We ran r2SCAN on BiBeSiBO6 (space group Pca21) and found that its E_form is -2.4 eV/atom.
When orthorhombic TaMg2LiN3F (space group Amm2, orthorhombic) is calculated with r2SCAN, the E_form is -1.7 eV/atom.
When monoclinic TaHfCu6Te7I (space group Cm, monoclinic) is calculated with r2SCAN+rVV10, the E_form is -0.4 eV/atom.
When tetragonal Cd4TeSeS2 (space group I-42m, tetragonal) is calculated with r2SCAN+rVV10, the E_form is -0.7 eV/atom.
We ran r2SCAN+D4 on bismuthinite (Bi2S3) and found that its E_form is -0.5 eV/atom. Measurements on it find a formation enthalpy of -143.1 kJ/mol (298 K, tabulated standard enthalpy of formation).
We ran r2SCAN on tetragonal ZnCd3Au4 (space group P4/mmm, tetragonal) and found that its E_form is -0.2 eV/atom.
When rhombohedral KCsSb (space group R-3m, rhombohedral) is calculated with r2SCAN+rVV10, the E_form is -0.5 eV/atom.
When orthorhombic AlSrSi5 (space group Pnma, orthorhombic) is calculated with r2SCAN, the E_form is -0.1 eV/atom.
When CsNiO2 (space group I-42d) is calculated with r2SCAN+U, the E_form is -1.2 eV/atom.
When tetragonal Zn2Ge5N8 (space group P-42m, tetragonal) is calculated with r2SCAN, the E_form is -0.2 eV/atom.
When orthorhombic BeSiN2 (space group Pmc2_1, orthorhombic) is calculated with r2SCAN+rVV10, the E_form is -1.5 eV/atom.
When monoclinic CuO (space group C2/c, monoclinic) is calculated with r2SCAN+U, the E_form is -0.8 eV/atom. In experiments on CuO (monoclinic, C2/c), the formation enthalpy is -157.3 kJ/mol.
We ran r2SCAN+rVV10 on trigonal Ti4Ge2N7 (space group P-3m1, trigonal) and found that its E_form is -1.3 eV/atom.
We ran HSE06 on monoclinic ZnCd2HgAs4 (space group P2_1, monoclinic) and found that its E_form is -0.1 eV/atom.
We ran r2SCAN on trigonal TaIn3O6 (space group P312, trigonal) and found that its E_form is -2.1 eV/atom.
When tetragonal SnGa2Tc (space group P-42_1m, tetragonal) is calculated with r2SCAN+rVV10, the E_form is -0.2 eV/atom.
When rhombohedral Ta3AlSr2O11 (space group R-3c, rhombohedral) is calculated with r2SCAN, the E_form is -3.3 eV/atom.
We ran r2SCAN+D4 on α-GeS and found that its E_form is -0.2 eV/atom. As measured, it has a formation enthalpy of -69 kJ/mol (298 K).
When orthorhombic CrBaCsN3 (space group Cmce, orthorhombic) is calculated with r2SCAN, the E_form is -0.7 eV/atom.
We ran r2SCAN on tetragonal Co2HoB2 (space group I4/mmm, tetragonal) and found that its E_form is -0.5 eV/atom.
We ran r2SCAN+rVV10 on ZnSb2 (space group P43212) and found that its E_form is 0.0 eV/atom.
We ran r2SCANh on orthorhombic Ti2CaO5 (space group Pmmn, orthorhombic) and found that its E_form is -3.4 eV/atom.
We ran r2SCAN on trigonal Zr2YN3 (space group P-3m1, trigonal) and found that its E_form is -2.0 eV/atom.
When Sc7Ge2N10 (space group P-3m1) is calculated with r2SCAN, the E_form is -1.5 eV/atom.
We ran HSE06 on cubic In2Pt2O7 (space group Fd-3m, cubic) and found that its E_form is -1.1 eV/atom.
When triclinic Si3B4O12 (space group P1, triclinic) is calculated with r2SCAN+rVV10, the E_form is -2.8 eV/atom.
When cubic InTaRu2 (space group Fm-3m, cubic) is calculated with r2SCAN+rVV10, the E_form is -0.4 eV/atom.
When tetragonal Bi7In3Ta3Mg2 (space group P4/nmm, tetragonal) is calculated with r2SCAN, the E_form is 0.0 eV/atom.
We ran r2SCAN+rVV10 on orthorhombic Y2TeS2 (space group Immm, orthorhombic) and found that its E_form is -2.2 eV/atom.
We ran r2SCAN+U on triclinic WV4O9 (space group P-1, triclinic) and found that its E_form is -2.4 eV/atom.
We ran r2SCAN on Tl3GeO6 (space group Cmc21) and found that its E_form is -1.0 eV/atom.
When tetragonal Hg4Na (space group I4/m, tetragonal) is calculated with r2SCAN, the E_form is -0.2 eV/atom. When Hg4Na (phase not stated) is measured, the formation enthalpy is -83.5 kJ/mol (298 K).